DFT results

orthorhombic V2TaMoSi4 [Pmm2]
functional: PBEsol
calculated band gap: 0.00 eV

tetragonal Ga4SnSb2Te [I-42m]
functional: MS0
volume: 29.0 Å³/atom

Mg3AuN [Pm-3m]
functional: HSE06
calculated band gap: 0.00 eV

Lu4NO3 [Pm-3m]
functional: HSE06
bulk modulus: 166 GPa

tetragonal YRu2AsSi [I4mm]
functional: r²SCAN
density of states within about 0.2 eV of the Fermi level: 0.334 states/eV per atom
Drude plasma energy (mean over directions): 4.635 eV
Drude plasma energy (in the basal plane): 3.931 eV
Drude plasma energy (along c): 5.790 eV
resistivity times mean free path, ρλ (mean over directions): 15.13 10⁻¹⁶ Ω m²
resistivity times mean free path, ρλ (in the basal plane): 20.57 10⁻¹⁶ Ω m²

rhombohedral sodium metagallate (NaGaO2) [R-3m], +1% (0001) biaxial strain
functional: LDA
volume: 10.1 Å³/atom
measured: unstrained NaGaO2 (Pna21): volume = 13.12 Å³/atom (diffraction)

tetragonal MgSc2InN [P4/mmm]
functional: r²SCAN
formation energy: -1.07 eV/atom

PdAuCuZn [Pmmm]
functional: LDA
formation energy: -0.35 eV/atom